DFT results

* HfZrIr$_{4}$Ga$_{2}$ [Cmmm, no. 65]: r2SCAN atomic volume 15.7 Å^3/atom
* MgLuNS [P4/mmm]: LAK atomic volume 15.8 Å^3/atom
* cobalt sulfarsenide [Pmn2$_{1}$, no. 31]: optB88-vdW atomic volume 15.1 Å^3/atom; vs experiment: CoAsS (Pca21): volume 14.51 Å³/atom (diffraction)
* Ba$_{2}$LaBiO$_{6}$ [C2/m, no. 12], -4.5% uniaxial deformation along [010]: r2SCAN atomic volume 16.7 Å^3/atom
* Ca$_{4}$Cu$_{4}$Sb$_{3}$As [I4mm, no. 107]: r2SCAN+SOC atomic volume 22.1 Å^3/atom
* ZrHf$_{2}$SSe$_{5}$ [P3m1, no. 156], 1 GPa: rVV10 atomic volume 24.7 Å^3/atom
* LiYPtSn [F-43m, no. 216]: vdW-DF-cx atomic volume 18.7 Å^3/atom
* HfLi3CuZn [R3m]: N12 atomic volume 14.5 Å^3/atom
* Zr$_{6}$Si$_{2}$Al [P-62m, no. 189]: r2SCAN atomic volume 20.3 Å^3/atom
* Mg2NbCu3 [P4/mmm]: MACE-MPA-0 (machine-learned potential) atomic volume 15.3 Å^3/atom
* La$_{2}$BiSb$_{2}$ [Immm, no. 71]: HSE06 atomic volume 31.7 Å^3/atom
* VIr$_{3}$Al$_{2}$ [P4/mmm, no. 123]: PET-MAD-S 1.6 (machine-learned potential) atomic volume 13.6 Å^3/atom
* CsAg$_{2}$F$_{3}$ [Immm, no. 71]: WC atomic volume 18.4 Å^3/atom
* ordered CdS$_{0.2}$Se$_{0.8}$ [R3m, no. 160]: PET-OMAD-S (machine-learned potential) atomic volume 27.4 Å^3/atom
* YGe [P2$_{1}$/m, no. 11]: HSEsol atomic volume 22.0 Å^3/atom
* MoGe [P213]: HISS atomic volume 14.9 Å^3/atom
* NiB$_{2}$ [P6$_{3}$/mmc, no. 194]: OFR2 atomic volume 8.0 Å^3/atom
* Hf$_{2}$TaC$_{3}$ [I4/mmm, no. 139]: HSE06 atomic volume 11.9 Å^3/atom
* HgCdSTe [R3m, no. 160]: PET-OMAD-S (machine-learned potential) atomic volume 29.6 Å^3/atom
* rutile niobium dioxide, 2.5 GPa: OFR2 atomic volume 11.6 Å^3/atom; vs experiment: NbO2 (I41/a) at ambient pressure: volume 11.71 Å³/atom (diffraction)
* CoIr$_{3}$Sb$_{4}$Te$_{4}$ [R3, no. 146]: PET-OMat-S (machine-learned potential) atomic volume 22.2 Å^3/atom
* ordered Ge$_{2.5}$Sn$_{1.5}$C$_{3}$ [Cm, no. 8]: PET-MAD-S 1.6 (machine-learned potential) atomic volume 16.1 Å^3/atom
* HfTi2Os3Al6 [Imm2]: PET-OMat-S (machine-learned potential) atomic volume 15.1 Å^3/atom
* SiC [Pmm2]: PBEsol atomic volume 10.8 Å^3/atom; vs experiment: SiC (R3m): volume 10.34 Å³/atom (diffraction)
* RhPt$_{2}$Sn [P4/mmm, no. 123], +1.2% uniaxial deformation along [110]: r2SCAN atomic volume 15.9 Å^3/atom
* AlGa$_{2}$ [Fd-3m, no. 227]: PBEsol atomic volume 18.0 Å^3/atom
* MnPd2PtO6 [Cmmm], +0.75% biaxial strain in the (001) plane: MACE-MPA-0 (machine-learned potential) atomic volume 11.8 Å^3/atom
* RuNi3Si8 [Pm-3m], +0.8% biaxial strain in the (001) plane: GFN1-xTB (tight binding) atomic volume 15.2 Å^3/atom
* ScTaIr2 [Cmmm]: PBEsol atomic volume 16.0 Å^3/atom
* TiMo$_{2}$TaSi$_{4}$ [Pmm2, no. 25], -1.5% uniaxial deformation along [010]: HISS atomic volume 14.5 Å^3/atom
* TiPd$_{7}$ [I4/mmm, no. 139], +2.4% equibiaxial strain in (100): PET-OMAD-S (machine-learned potential) atomic volume 14.7 Å^3/atom
* MoWSi$_{2}$C$_{4}$ [P3m1, no. 156]: PET-OMAD-S (machine-learned potential) atomic volume 11.5 Å^3/atom